{"compound": "Pt2B", "space_group": "P63/mmc", "system": "Ni_Pt center, 1-in-16 replacement", "method": "DFT-r2SCAN", "cell length a [Å]": 2.913, "length of lattice vector c [Å]": 10.28, "average distance from the dopant site to its 3 nearest neighbors [Å]": 2.077, "change in cell volume per atom [%]": -1.550}
{"compound": "Si13C", "space_group": "Imm2", "method": "DFT-r2SCAN", "cell length a [Å]": 3.735, "unit-cell parameter b [Å]": 26.30, "length of lattice vector c [Å]": 5.274}
{"compound": "Rb2CoS2", "space_group": "Ibam", "method": "DFT-HSE06", "remark": "not the ground state", "cell length a [Å]": 7.014, "unit-cell parameter b [Å]": 13.19, "length of lattice vector c [Å]": 6.302}
{"compound": "Cu2ZnSiS2Te2", "space_group": "C2", "system": "As_S center, 1-in-8 replacement", "method": "DFT-r2SCAN", "cell length a [Å]": 12.51, "unit-cell parameter b [Å]": 5.596, "length of lattice vector c [Å]": 5.582, "average distance from the dopant site to its 4 nearest neighbors [Å]": 2.350, "change in cell volume per atom [%]": 0.848}
{"compound": "ScNi2Al2", "space_group": "P4/nmm", "method": "DFT-r2SCAN", "cell length a [Å]": 3.806, "length of lattice vector c [Å]": 10.35}
{"compound": "ordered Hf0.25Ti0.75Ge0.5Si1.5", "space_group": "C2", "system": "Sb_Ge center (10-fold site), 1-in-6 replacement", "method": "DFT-r2SCAN", "cell length a [Å]": 4.940, "unit-cell parameter b [Å]": 8.482, "length of lattice vector c [Å]": 8.690, "average distance from the dopant site to its 10 nearest neighbors [Å]": 2.805, "change in cell volume per atom [%]": 1.412}
{"compound": "YRh2As2", "space_group": "P4/nmm", "method": "DFT-r2SCAN", "cell length a [Å]": 4.212, "length of lattice vector c [Å]": 9.934}
{"compound": "MnIn2GeO6", "space_group": "R3", "method": "DFT-r2SCAN", "cell length a [Å]": 5.309, "length of lattice vector c [Å]": 14.08}
{"compound": "wurtzite BP", "space_group": "P63mc", "system": "As_B center, 1-in-24 replacement", "method": "DFT-r2SCAN", "cell length a [Å]": 3.232, "length of lattice vector c [Å]": 5.305, "average distance from the dopant site to its 4 nearest neighbors [Å]": 2.309, "change in cell volume per atom [%]": 2.771}
{"compound": "In2Al3As4Bi", "space_group": "I-4m2", "method": "DFT-r2SCAN", "cell length a [Å]": 4.225, "length of lattice vector c [Å]": 29.91, "D_calc [g/cm³]": 5.096, "⟨d_NN⟩ [Å]": 2.543, "average bond length from Al to its 4 closest atoms [Å]": 2.560}
{"compound": "chalcopyrite ZnSnN2", "space_group": "I-42d", "method": "DFT-HSE06", "cell length a [Å]": 4.749, "length of lattice vector c [Å]": 9.558, "D_calc [g/cm³]": 6.536, "⟨d_NN⟩ [Å]": 2.060, "shortest interatomic distance d_min [Å]": 2.059}
{"compound": "WSi7C8", "space_group": "Pm", "system": "Ge substituting for C (site 2 of 8), 1 in 16", "method": "DFT-r2SCAN", "cell length a [Å]": 5.527, "unit-cell parameter b [Å]": 3.122, "length of lattice vector c [Å]": 10.45, "average distance from the dopant site to its 4 nearest neighbors [Å]": 2.176, "change in cell volume per atom [%]": 5.088}
{"compound": "Y2AgAl8", "space_group": "P4/mmm", "method": "DFT-r2SCAN", "cell length a [Å]": 4.327, "length of lattice vector c [Å]": 11.16}
{"compound": "UOS", "space_group": "P4/nmm", "system": "Br_S center, 1-in-8 replacement", "method": "DFT-PBEsol", "cell length a [Å]": 3.762, "length of lattice vector c [Å]": 6.694, "average distance from the dopant site to its 13 nearest neighbors [Å]": 3.072, "change in cell volume per atom [%]": 2.265}
{"compound": "Zr3Ge", "space_group": "I-4", "system": "Nb_Zr center (13-fold site), 8.33% Nb doping", "method": "DFT-r2SCAN", "cell length a [Å]": 11.07, "length of lattice vector c [Å]": 5.444, "average distance from the dopant site to its 13 nearest neighbors [Å]": 3.140, "change in cell volume per atom [%]": -1.589}
{"compound": "hP12-WB2", "space_group": "P63/mmc", "measured": "a = 2.986, c = 13.887 Å (polycrystal, Guinier X-ray powder diffraction)", "method": "DFT-r2SCAN", "cell length a [Å]": 3.010, "length of lattice vector c [Å]": 13.97}